First-principles data

ordered Ge0.75Si0.25 (R3m) was studied in LDA (remark: doubtful: the gap is so narrow that the bands may be crossed or inverted), where its calculated minimum direct energy gap equals 0.108 eV.
Ca2 Cl7 Cs3 (I4/mmm) (cell parameters taken from Rb3Ca2Cl7) was studied in PBEsol, where its calculated minimum direct energy gap equals 5.451 eV.
Within B3LYP, cubic SrZrO3 (Pm-3m) (+3% biaxial strain in the (111) plane) is found to have a calculated minimum direct energy gap of 5.146 eV.
Within r2SCAN, rock-salt LiCl (Fm-3m) (+4.5% biaxial strain in the (110) plane) is found to have a calculated minimum direct energy gap of 6.672 eV. Experiment gives unstrained LiCl (rock salt, Fm-3m) a band gap of 9.4 eV (mostly low-temperature values).
Within PBEsol, Br3 Cs1 Mg1 (P63/mmc) is found to have a calculated minimum direct energy gap of 3.905 eV.
S1 Sr1 (Fm-3m) (cell parameters taken from SrSe) was studied in GW (G0W0@PBE), where its calculated minimum direct energy gap equals 4.602 eV. Experimentally, unstrained S1 Sr1 (NaCl type, Fm-3m) has a smallest direct gap of 4.83 eV (single crystal, 2 K, direct gap at X point).
Within HSE06, Al1 B2 N2 Sb1 (Cm) is found to have a calculated minimum direct energy gap of 1.836 eV.
Within HSE06@PBE, Cd1 O4 Sn3 (P4mm) (cell parameters taken from MgSn3O4) is found to have a calculated minimum direct energy gap of 1.664 eV.
ordered Ge0.1875Si0.8125 (Cm) was studied in r2SCAN, where its calculated minimum direct energy gap equals 0.785 eV.
ordered ZnS0.5Te0.5 (P-4m2) (-3% biaxial strain parallel to (001), zero out-of-plane strain) was studied in GW (G0W0@PBE), where its calculated minimum direct energy gap equals 1.672 eV.
Within PBEsol, a nanosheet of S2 Se1 Sn4 Te1 (cell parameters taken from Ge4S2SeTe) is found to have a calculated minimum direct energy gap of 1.003 eV.
orthorhombic perovskite KNbO3 was studied in GW (G0W0@PBE), where its calculated minimum direct energy gap equals 4.073 eV.
O6 Pb2 Sn1 Zr1 (Pm) (cell parameters taken from Pb2ZrTiO6) was studied in r2SCAN, where its calculated minimum direct energy gap equals 2.794 eV.
Within PBEsol0, Al3PAsSb (P3m1) is found to have a calculated minimum direct energy gap of 1.749 eV.
Within HSE06@PBE, Mg1 Se3 Zn2 (Imm2) (ε = +4.5% along [001], all other strain components zero) is found to have a calculated minimum direct energy gap of 2.407 eV.
Within PBEsol, rock-salt MgO is found to have a calculated minimum direct energy gap of 4.650 eV. Experiment gives MgO (Fm-3m) a band gap of 7.8 eV.
Within GW (G0W0@PBE), ordered AlAs0.25P0.75 (P-43m) (biaxial ε_∥ = +0.75%, (111) plane) is found to have a calculated minimum direct energy gap of 1.873 eV.
ordered Hf0.5Zr0.5O2 (P-4m2) was studied in HSE06@PBE, where its calculated minimum direct energy gap equals 6.345 eV.
tetragonal BaTiO3 (+1.5% biaxial strain parallel to (001), zero out-of-plane strain) was studied in LDA, where its calculated minimum direct energy gap equals 2.101 eV. When unstrained BaTiO3 (tetragonal, P4mm) is measured, the smallest direct gap is 3.05 eV (single crystal, 298 K, from k^2 extrapolation, optical absorption edge).
O6 Pb1 Sr1 Ti2 (P4mm) was studied in PBEsol, where its calculated minimum direct energy gap equals 2.435 eV.
Within HSE06, Cu2PbGeS4 (I-4) (-2.4% biaxial strain in the (001) plane) is found to have a calculated minimum direct energy gap of 2.089 eV. As measured, unstrained Cu2PbGeS4 (P31) has a smallest direct gap of 1.78 eV (powder, diffuse reflectance).
Br2 P1 Pb2 Rb1 (P-6m2) was studied in WC, where its calculated minimum direct energy gap equals 0.208 eV.
TiO2 (P42/nmc) was studied in GW (G0W0@PBE), where its calculated minimum direct energy gap equals 3.956 eV. Experiment gives TiO2 (anatase, I41/amd) a smallest direct gap of 3.98 eV (experiment quoted from earlier work).
Within r2SCAN+D3(BJ), PbSnBr6 (R3) is found to have a calculated minimum direct energy gap of 1.958 eV.